According to mBJ, SnZnCu₂S₂Te₂ [Fmm2, orthorhombic] (at 2 GPa) (remark: doubtful: so small a gap may close between the k-points) has a calculated energy band gap of 0.1 eV. According to HSE06, LiAuCa [Imm2, orthorhombic] (at 4.5 GPa) has a calculated energy band gap of 0.0 eV. In experiments on LiAuCa (Pnma) at ambient pressure, the band gap is 0 eV (metallic, no gap). According to vdW-DF-cx, PbNiCu₂O₄ [P2/m, monoclinic] (remark: not the ground state) has a calculated energy band gap of 0.0 eV. According to HSE06, Al₃AgY₃Ge₂ [P6̄2m, hexagonal] has a calculated energy band gap of 0.0 eV. According to HSE06, stannite SnCdAg₂S₄ (at the lattice parameters of Ag₂ZnSnS₄) has a calculated energy band gap of 1.4 eV. According to WC, ZnSnPb₂Se₄ [Pm, monoclinic] has a calculated energy band gap of 1.0 eV. According to PBEsol, Al₅AsSb₄ [I4̄, tetragonal] (at 0.5 GPa) has a calculated energy band gap of 1.1 eV. At the HISS level, AuRb₂Br₃Cl [Amm2, orthorhombic] shows a calculated energy band gap of 0.0 eV. At the HSE06 level, Li2BaSnTe2Se2 [Fmm2] shows a calculated energy band gap of 1.8 eV. According to HSE06, Mo₃NbTi₄C₄ [R3m, rhombohedral] has a calculated energy band gap of 0.0 eV. According to r²SCAN+D3(BJ), Zn₃MgTe₄ [P4̄m2, tetragonal] has a calculated energy band gap of 2.0 eV. Experimentally, Zn3MgTe4 (alloy, F-43m) has a band gap of 2.4 eV (UV-vis-NIR transmittance). According to HSE06, Sn₃Pd₂ [P3̄m1, trigonal] has a calculated energy band gap of 0.0 eV. At the WC level, cubic ZrMgF₆ shows a calculated energy band gap of 6.9 eV. According to HSE12s, rhombohedral LaFeO3 [R-3c] (remark: doubtful) has a calculated energy band gap of 3.1 eV. At the optB88-vdW level, NaInZrSe3 [P21/m] (on the lattice of AgInZrSe3) shows a calculated energy band gap of 0.6 eV. According to HSE03, Ga₅FeLa [P4/mmm, tetragonal] (remark: not the ground state; doubtful) has a calculated energy band gap of 0.0 eV.